Calculated properties

CGaMo2 MAX phase, +2% biaxial strain in the (0001) plane
functional: PBEsol
minimum optical phonon frequency ω_min at the Γ point (imaginary modes negative): 83.78 1/cm

BiSe3Sn (R-3)
functional: optB88-vdW
calculated E_gap: 0.00 eV

GeMg2Se4 (I-42m)
functional: r2SCAN
V/N: 27.7 Å^3/atom

Sr2MgN6C6O6 (R-3)
functional: r2SCAN
theoretical density: 3.365 g/cm³
nearest-neighbor distance averaged over all atoms: 1.478 Å
unit-cell parameter a: 6.796 Å
unit-cell edge length c: 16.72 Å
mean separation ⟨d⟩ between strontium and its 9 closest neighbors: 2.737 Å

ordered P2Se0.75S0.25 (Cm)
functional: PET-MAD-S 1.6+D3(BJ) (machine-learned potential)
E_f: -0.03 eV per atom

Au4BaPt (Cmmm), at 1 GPa
functional: optB88-vdW
DOS near EF (about ±0.2 eV): 0.298 states/eV per atom

ordered AlTlS0.5Se1.5 (P3m1), -3% biaxial strain in the (0001) plane
functional: r2SCAN
remark: without LO-TO splitting
top zone-centre optical mode: 416 1/cm

Ti3Cu4Si2 (P-62m)
functional: MACE-MPA-0 (machine-learned potential)
elastic tensor component C44: 91.37 GPa
ν (Hill average): 0.305
polycrystalline longitudinal sound velocity: 6.095 km s⁻¹
polycrystalline transverse sound velocity: 3.227 km s⁻¹
elastic-constant Debye temperature TD: 446.7 K

CdZnSn2Sb4 (I-4)
functional: r2SCAN
unit-cell parameter a: 6.430 Å
unit-cell edge length c: 12.86 Å
theoretical density: 5.636 g/cm³
nearest-neighbor distance averaged over all atoms: 2.723 Å

ScIrCoGa (F-43m)
functional: PBEsol
E_f: -0.63 eV per atom

Fe2Ni2Tl (R-3m)
functional: PBEsol
V/N: 13.0 Å^3/atom

AuGe2InO6 (R3)
functional: PBEsol
elastic tensor component C33: 222.9 GPa
elastic tensor component C44: 57.27 GPa
ν (Hill average): 0.314
polycrystalline longitudinal sound velocity: 5.419 km s⁻¹
polycrystalline transverse sound velocity: 2.822 km s⁻¹
elastic-constant Debye temperature TD: 425.4 K

BiIn2Ni3 (P-6m2)
functional: LDA
remark: doubtful: it includes the strain energy of another functional's geometry
E_f: -0.14 eV per atom

CaRh3Sc2 (P4/mmm)
functional: PBEsol
compression modulus: 116 GPa

TaCu5 (P4/mmm)
functional: EAM (force field)
elastic tensor component C44: 81.15 GPa
ν (Hill average): 0.356
polycrystalline longitudinal sound velocity: 4.044 km s⁻¹
polycrystalline transverse sound velocity: 1.911 km s⁻¹
elastic-constant Debye temperature TD: 274.4 K

BiSbZr2 (R3m)
functional: HSE06
V/N: 25.3 Å^3/atom

CuGeHf (P4/nmm)
functional: PBEsol
basal-plane resistivity due to electron-phonon scattering at 300 K: 11.56 micro-ohm cm
c-axis electron-phonon resistivity at 300 K: 13.12 micro-ohm cm
λ: 0.234
mean free path le of conduction electrons at 300 K: 12.25 nm

Cu3Ti-type Cu3Sn, -1.2% biaxial strain in the (010) plane
functional: r2SCAN
V/N: 13.9 Å^3/atom
observed: unstrained Cu3Sn (Pmmn): volume = 14.05 Å³/atom (diffraction)

LiPbRhTi (F-43m)
functional: HSE06
calculated E_gap: 1.49 eV

ordered BeMgS0.5Te1.5 (P-4m2)
functional: PBEsol+D3
E_f: -0.61 eV per atom

Ag2Lu2O5Se2Sr3 (I4/mmm)
functional: PBEsol
me*: 0.25 m_e

AuLiO2Te2Y2 (P-4m2)
functional: PBEsol
calculated E_gap: 0.63 eV

Al2GaP3 (I-4m2), -2% biaxial strain in the (001) plane
functional: r2SCAN
minimum optical phonon frequency ω_min at the Γ point (imaginary modes negative): 117.7 1/cm
average lattice thermal conductivity at 300 K: 50.27 W/mK
lattice thermal conductivity κ⊥ (normal to c) at 300 K: 55.69 W/mK
average lattice thermal conductivity of the isotopically pure crystal at 300 K: 51.49 W/mK

Se (P2_1)
functional: rVV10
remark: without LO-TO splitting
top zone-centre optical mode: 231 1/cm
observed: Se (trigonal, P3121): highest zone-centre phonon = 29.5 meV (A1 mode, Raman)